{"formula": "RbAuCl3", "sg": "I4/mmm", "case": "gap: HSE06, wavelength: 589, thickness: 500", "xc": "r2SCAN+rVV10 with independent particles and HSE06's gap, where absorption reaches 1 per μm", "remark": "by direct transitions alone, 0.06 eV above the indirect gap", "optical absorption edge taken at α = 1 μm⁻¹ [eV]": 0.77}
{"formula": "Hf(SeO3)2", "sg": "C2/m", "xc": "HSE06 hybrid DFT", "theoretical minimum direct band gap [eV]": 5.31}
{"formula": "MnNiPdZn2", "sg": "P2/m", "xc": "r2SCAN meta-GGA", "net magnetization [μB/atom]": 0.77}
{"formula": "D022 TiAl3", "xc": "GGA-PBE", "volume per atom [Å³ per atom]": 15.9}
{"formula": "ThGeF8", "sg": "Cm", "xc": "r2SCAN+rVV10", "B0 [GPa]": 33}
{"formula": "Nb3B3C", "sg": "Cmcm", "xc": "r2SCAN meta-GGA", "volume per atom [Å³ per atom]": 10.5, "measured": "volume 10.47 Å³/atom (diffraction)"}
{"formula": "Li7Ge2O6F3", "sg": "Cmc2_1", "xc": "r2SCANh", "volume per atom [Å³ per atom]": 10.2}
{"formula": "CoTiVS4", "sg": "Cm", "xc": "r2SCAN meta-GGA", "net magnetization [μB/atom]": 0.00}